r2SCAN predicts that tetragonal Al<sub>2</sub>Ti<sub>6</sub>N (I4/mmm, #139) has a V/N of 15.1 Å³/atom.
r2SCAN+U predicts that tetragonal VZrBa<sub>2</sub>O<sub>6</sub> (I4/mmm, #139) has a V/N of 13.5 Å³/atom.
r2SCAN+rVV10 gives CaAgSb (P63/mmc) a V/N of 25.2 Å³/atom. In the lab, CaAgSb (Pnma) shows a volume of 24.75 Å³/atom (diffraction).
r2SCAN gives orthorhombic Zn<sub>2</sub>AgCu<sub>4</sub> (Immm, #71) a V/N of 13.2 Å³/atom.
r2SCAN predicts that rhombohedral Ga<sub>2</sub>SrP<sub>2</sub> (R-3m, #166) has a V/N of 22.4 Å³/atom.
r2SCAN+U+rVV10 gives monoclinic TiNaBr<sub>4</sub> (P2/m, #10) a V/N of 28.3 Å³/atom.
r2SCAN predicts that tetragonal Sn<sub>3</sub>AuPd<sub>4</sub>Sr<sub>2</sub> (P-4m2, #115) has a V/N of 22.8 Å³/atom.
r2SCAN+rVV10 predicts that Ba2ZrTe4 (P21/m) has a V/N of 39.8 Å³/atom.
r2SCAN gives Y2PdAu3Ga4 (P-4m2) a V/N of 19.2 Å³/atom.
r2SCAN+U gives CuCr3(PO4)4 (Pm) a V/N of 10.8 Å³/atom.
r2SCAN gives NbCuGe (Pnma) a V/N of 14.7 Å³/atom.
r2SCAN gives hexagonal Sc<sub>4</sub>AuC<sub>2</sub>Bi (P-6m2, #187) a V/N of 17.8 Å³/atom.
r2SCAN gives tetragonal BaTeO<sub>4</sub> (I4<sub>1</sub>/a, #88) a V/N of 17.0 Å³/atom. Experimentally, BaTeO4 (P21/c) has a volume of 16.71 Å³/atom (295 K, diffraction).
r2SCAN gives hexagonal La<sub>2</sub>RbC<sub>6</sub>O<sub>6</sub>N<sub>6</sub>Cl (P6<sub>3</sub>/m, #176) a V/N of 13.3 Å³/atom.
r2SCAN predicts that cubic Ir<sub>2</sub>CdSe<sub>4</sub> (Fd-3m, #227) has a V/N of 22.0 Å³/atom.
r2SCAN+U predicts that triclinic SnMn<sub>2</sub>LiO<sub>6</sub> (P1, #1) has a V/N of 10.3 Å³/atom.
r2SCAN gives tetragonal InPt<sub>6</sub>Mg (P4/mmm, #123) a V/N of 15.7 Å³/atom.
r2SCAN predicts that tetragonal CaGeAs (P4/nmm, #129) has a V/N of 24.3 Å³/atom.
r2SCAN gives Ni2H (P-3m1) a V/N of 7.7 Å³/atom.
r2SCAN gives CeAgPb (P63mc) a V/N of 26.8 Å³/atom.
r2SCAN predicts that Tm3Ir4Ge13 (Pm-3n) has a V/N of 17.8 Å³/atom.
r2SCAN+rVV10 gives Cs3In2Bi3 (Cmcm) a V/N of 41.2 Å³/atom.
r2SCAN+U+rVV10 gives Mn2KRb3Cl9 (P-3m1, #164) a V/N of 28.3 Å³/atom.
r2SCAN+U predicts that trigonal Rh<sub>2</sub>FeSr<sub>4</sub>O<sub>9</sub> (P321, #150) has a V/N of 13.4 Å³/atom.
r2SCAN predicts that tetragonal AlInRh<sub>2</sub> (P4/mmm, #123) has a V/N of 14.8 Å³/atom.
r2SCAN gives orthorhombic AlPd<sub>2</sub>Ca<sub>6</sub> (Immm, #71) a V/N of 29.1 Å³/atom.
r2SCAN predicts that trigonal Rb<sub>2</sub>SeO<sub>3</sub> (P321, #150) has a V/N of 21.6 Å³/atom.
r2SCAN+rVV10 predicts that triclinic C<sub>10</sub>H<sub>8</sub>N<sub>2</sub>O<sub>6</sub>V<sub>2</sub>Zn (P-1, #2) has a V/N of 10.5 Å³/atom.
r2SCAN predicts that tetragonal AlGa<sub>2</sub>AgBa (I-4m2, #119) has a V/N of 22.9 Å³/atom.
r2SCAN+rVV10 predicts that monoclinic C<sub>8</sub>H<sub>11</sub>ClCoN<sub>3</sub>O<sub>5</sub>P (C2/m, #12) has a V/N of 10.4 Å³/atom.
r2SCAN predicts that CaNb(PO4)2 (C2/m) has a V/N of 12.9 Å³/atom.
r2SCAN+U+rVV10 gives monoclinic MoCs<sub>2</sub>Br<sub>4</sub>Cl<sub>2</sub> (C2/m, #12) a V/N of 32.1 Å³/atom.